First-principles data

Formula, Space group, System, Theory, Remark, Result, expt.
ZnSiO₃, No. 44, "ε_[010] = -3%, uniaxial", PBE, -, cell volume per atom 8.9 Å³/atom, unstrained ZnSiO3 (C2/c): volume = 11.05 Å³/atom (diffraction)
zinc blende CdSe, No. 216, -, PBE, -, Hill-averaged Poisson ratio 0.349; longitudinal wave velocity of the polycrystalline aggregate 3.484 km/s; isotropic aggregate V_S 1.677 km/s; θ_D from the mean sound velocity 180.9 K, "CdSe (P63mc): Poisson's ratio = 0.37, longitudinal speed of sound = 3.86 km/s (single crystal, 300 K, piezoelectrically active mode), transverse speed of sound = 1.59 km/s, Debye temperature = 181 K"
Pb2ScNbO6, Amm2, +0.5% uniaxial strain along [100], PET-OMAD-S+D3(BJ) (machine-learned potential), -, cell volume per atom 13.4 Å³/atom, -
AgAsBr₄, No. 10, at 1 GPa, PBE0@PBE, -, calculated band-gap energy 2.49 eV, -
AgCo, No. 166, -, PBEsol, -, density of electronic states g(E) within roughly 0.2 eV on either side of the Fermi level 1.119 states/eV per atom; average v_F 3.210 10⁵ m/s; degree of spin polarisation around E_F -74.34 %; maximum spin magnetic moment on a single atom 1.736 μB, -
WVC2, Pmm2, +3.6% shear strain between [001] and [100], PBEsol, -, density of electronic states g(E) within roughly 0.2 eV on either side of the Fermi level 0.737 states/eV per atom; average v_F 2.970 10⁵ m/s; E(ε) − E(0) 7.469 meV/atom; shearing stress 6.860 GPa, -
monoclinic GaInO₃, -, -, PBEsol, -, lattice parameter a 13.00 Å; unit cell dimension b 3.233 Å; c-axis length 6.016 Å; calculated density 6.242 g/cc; average nearest-neighbor distance ⟨d_NN⟩ 1.902 Å; conventional-cell β 101.8 degrees, -
TaAsI, No. 187, -, LDA, -, min. optical phonon freq. at Γ (imag. as negative) 38.06 cm^-1, -
Ru, Fm-3m, -, LDA, -, density of electronic states g(E) within roughly 0.2 eV on either side of the Fermi level 1.029 states/eV per atom; average v_F 7.100 10⁵ m/s; shear modulus (VRH average) 207.2 GPa; Young's modulus (Voigt–Reuss–Hill average) 521.9 GPa; C11 542.9 GPa; C12 271.3 GPa, "Ru (P63/mmc): shear modulus = 168.6 GPa, Young's modulus = 475.8 GPa (single crystal, Hill average of measured single-crystal constants)"
GeSi₃O₈, No. 12, -, r²SCAN, -, calculated E_g^dir 4.328 eV, -
Sn2S3Se, -, sheet, AM05, doubtful, electron effective mass m* 0.34 mₑ, -
LaYO3, P3m1, -, PBEsol, doubtful, hole conductivity effective mass (directional harmonic mean) 1.119 mₑ, -
rhombohedral Sb, No. 166, -, LDA, doubtful, density of electronic states g(E) within roughly 0.4 eV on either side of the Fermi level 0.163 states/eV per atom, -
MgSn₅O₆, No. 99, "+1.6% biaxial strain parallel to (001), zero out-of-plane strain", LDA, -, electron effective mass m* 0.34 mₑ, -
ZrHfO₄, No. 7, +0.5% (001) biaxial strain, PBEsol, -, lattice parameter a 5.073 Å; unit cell dimension b 5.052 Å; c-axis length 5.212 Å; calculated density 8.297 g/cc; average nearest-neighbor distance ⟨d_NN⟩ 2.065 Å; shortest O–neighbor distance in the first coordination shell 2.036 Å, -
PtNiAl3, P3m1, -, PBE, doubtful: it includes the strain energy of another functional's geometry, E_form -0.78 eV/atom, -
Ga₃Ag₃Ca₂, No. 6, +1.5% (010) biaxial strain, PBEsol, -, density of electronic states g(E) within roughly 0.2 eV on either side of the Fermi level 0.483 states/eV per atom, -
spinel CdY2Se4, Fd-3m, +0.75% shear strain between [110] and [001], r²SCAN, -, hole conductivity effective mass (directional harmonic mean) 0.435 mₑ; E(ε) − E(0) 0.130 meV/atom; shearing stress 0.192 GPa, -
InAgTe₂, No. 115, at 0.5 GPa, PBE, -, ΔV/V_0 -1.274 %, -
TlAgSe₂, No. 141, -, PBEsol, -, E_form -0.13 eV/atom, -
Sn₄ZnCdO₁₀, No. 38, -, r²SCAN, -, E_form -1.71 eV/atom, -
In₅P₂As₃, No. 44, -, GFN1-xTB (tight binding), -, bulk modulus K 58 GPa, -
Au₄Li₁₂SO₁₁, No. 38, "+1.5% [010] uniaxial strain, lateral dimensions fixed", PBE0@PBE, -, calculated E_g^dir 3.677 eV, -
FeSi-type RuSi, No. 198, at 1.5 GPa, PBE, -, lattice parameter a 4.724 Å; calculated density 8.136 g/cc; average nearest-neighbor distance ⟨d_NN⟩ 2.391 Å; shortest Ru–neighbor distance in the first coordination shell 2.391 Å; longest Ru bond length in the first coordination shell 2.894 Å; ΔV/V_0 -0.739 %, "RuSi (FeSi type, P213) at ambient pressure: a = 4.703 Å, density = 8.25 g/cm³"
AlTiO₃, No. 155, -, SevenNet-0 (machine-learned potential), -, C44 97.56 GPa, -
In₂Sc₃N₅, No. 139, "-3% biaxial strain parallel to (001), zero out-of-plane strain", PBE, -, calculated band-gap energy 0.18 eV, -
SnZrPb₂O₆, No. 160, +0.8% (0001) biaxial strain, MACE-MPA-0 (machine-learned potential), -, E(ε) − E(0) 1.468 meV/atom; average in-plane stress (tensile positive) 1.963 GPa, -
NiAs-type MnN, -, -, PBE, not the ground state, calculated density 6.807 g/cc; average nearest-neighbor distance ⟨d_NN⟩ 2.037 Å; lattice parameter a 2.799 Å; c-axis length 4.957 Å; average nearest-neighbor distance at the 6-coordinate Mn site 2.037 Å, -
Zr₄HfC₂N₃, No. 8, -2.4% (001) biaxial strain, AM05, -, calculated band-gap energy 0.00 eV, -
In2Al4N5Sb, P3m1, +1% biaxial strain in the (0001) plane, LDA, -, density of electronic states g(E) within roughly 0.4 eV on either side of the Fermi level 0.120 states/eV per atom; E(ε) − E(0) 2.850 meV/atom; average in-plane stress (tensile positive) 3.166 GPa, -
NiNaO₂, No. 63, non-spin-polarized, PBE+U, doubtful: it includes the strain energy of another functional's geometry, energy with respect to the ferromagnetically initialized state 1015 meV per Ni atom, -
InScN₂, No. 123, -, MS2, -, calculated band-gap energy 0.68 eV, -